Simulation summary

We ran LDA on BaSrHf2O6 [Amm2] (+1% biaxial strain in the (001) plane) and found that its computed bandgap energy is 3.47 eV.

Measurements on unstrained ZnS (4H, P63mc) find a band gap of 3.85 eV. When 4H-ZnS ((0001) biaxial strain, ε = -1.6%) is calculated with r2SCAN+rVV10, the computed bandgap energy is 2.57 eV.

We ran PBE+D3(BJ) on ZrSiSe [P4/nmm, No. 129] and found that its computed bandgap energy is 0.00 eV.

In the lab, unstrained WO3 (phase not stated) shows a band gap of 2.7 eV (indirect, approximate). When cubic WO₃ ((001) biaxial strain, ε = -0.5%) is calculated with GW (G0W0@PBE), the computed bandgap energy is 1.07 eV.

When Zn2ScAl3O8 [R-3m] (+0.8% biaxial strain in the (0001) plane) is calculated with HSE06, the computed bandgap energy is 5.41 eV.

We ran GW (G0W0@PBEsol) on BVO₄ [I4̄, No. 82] (under 2 GPa pressure) and found that its computed bandgap energy is 5.29 eV.

We ran LDA on NbPtS4 [P-3m1] and found that its computed bandgap energy is 0.00 eV.

When Hf₃ZrNb₂N₆ [P3m1, No. 156] is calculated with LDA, the computed bandgap energy is 0.00 eV.

In experiments on unstrained InF3 (R-3c), the band gap is 8.2 eV. We ran GW (G0W0@PBE) on InF3 [Pm-3m] (-2% biaxial strain in the (110) plane) and found that its computed bandgap energy is 7.29 eV.

In experiments on Au (phase not stated), the band gap is 0 eV (a metal, no gap). When Au [Im-3m] is calculated with r2SCAN+rVV10, the computed bandgap energy is 0.00 eV.

When Re₂AlB₂ [Cmmm, No. 65] (at the lattice parameters of Mn₂AlB₂) is calculated with AM05, the computed bandgap energy is 0.00 eV.

We ran GW (G0W0@PBE) on Ba₂GaTaO₆ [Fm3̄m, No. 225] and found that its computed bandgap energy is 5.40 eV.

In the lab, LaAlO3 (R-3c) shows a band gap of 5.6 eV (single crystal, optical measurement). When rhombohedral LaAlO₃ is calculated with GW (G0W0@PBE), the computed bandgap energy is 5.83 eV.

In experiments on SiC (4H, P63mc), the band gap is 3.26 eV (below 5 K). When SiC [P3m1, No. 156] is calculated with GW (G0W0@PBE), the computed bandgap energy is 2.59 eV.

We ran r2SCANh on YScAlN₃ [P3m1, No. 156] and found that its computed bandgap energy is 1.40 eV.

When KLaSn2O6 [P4/mmm] is calculated with PBE+D3(BJ), the computed bandgap energy is 1.31 eV.

When MnFeNi₆ [P4/mmm, No. 123] ((001) biaxial strain, ε = +1.6%) is calculated with r²SCAN, the computed bandgap energy is 0.00 eV.

We ran PW91+SOC on AuGe2 [Fm-3m] and found that its computed bandgap energy is 0.00 eV.

We ran HSE03 on rhombohedral BiFeO₃ [R3c, No. 161] (+2% uniaxial deformation along [0001]) (remark: not the ground state) and found that its computed bandgap energy is 2.52 eV.

When Mg₂HfTiO₆ [P4/mmm, No. 123] is calculated with PW91, the computed bandgap energy is 0.83 eV.

When a two-dimensional structure of ordered HfSe₁.₅S₀.₅ (+1.6% uniaxial strain along the shortest lattice vector, other dimensions fixed) is calculated with PBE0@PBE, the computed bandgap energy is 2.06 eV.

Experiment gives unstrained TaTe2 (C2/m) a band gap of 0 eV (metallic, no gap). We ran LDA on 1T'-TaTe₂ [C2/m, No. 12] (-4.5% uniaxial deformation along [100]) and found that its computed bandgap energy is 0.00 eV.

When ordered Sn₀.₃₁₂₅Ge₀.₀₆₂₅Si₀.₆₂₅ [P2, No. 3] (+2% biaxial strain parallel to (100), zero out-of-plane strain) is calculated with HSE06, the computed bandgap energy is 0.44 eV.

When PbSn₂C₃ [P3m1, No. 156] (uniaxial strain ∥ [0001]: -3%, transverse dimensions constant) is calculated with r²SCAN, the computed bandgap energy is 0.35 eV.

When PbZrNAs [P3m1, No. 156] is calculated with GGA-PBEsol, the computed bandgap energy is 0.00 eV.

In the lab, Te (hexagonal, P3121) at ambient pressure shows a band gap of 0.33 eV. We ran r²SCAN on Te [Pm3̄m, No. 221] (under 2 GPa pressure) and found that its computed bandgap energy is 0.00 eV.

When ordered GaTe₀.₂₅Se₀.₇₅ [P3m1, No. 156] (under 4 GPa pressure) is calculated with r2SCAN+rVV10, the computed bandgap energy is 0.56 eV.

When TlBi [P4/mmm, No. 123] is calculated with r2SCAN+rVV10, the computed bandgap energy is 0.00 eV.

We ran LAK on PbSnSSe [P4/mmm] (+1% uniaxial strain along [110]) (remark: doubtful: the gap is so narrow that the bands may be crossed or inverted) and found that its computed bandgap energy is 0.14 eV.

When InGaS2 [P-6m2] is calculated with HSE06@PBE, the computed bandgap energy is 1.81 eV.

We ran HSEsol on Nb2SSe3 [P-6m2] and found that its computed bandgap energy is 0.00 eV.

When ordered AlSe₀.₇₅S₀.₂₅ [P3m1, No. 156] (at the lattice parameters of Ga₄Se₃S) is calculated with HSE06@PBE, the computed bandgap energy is 1.69 eV.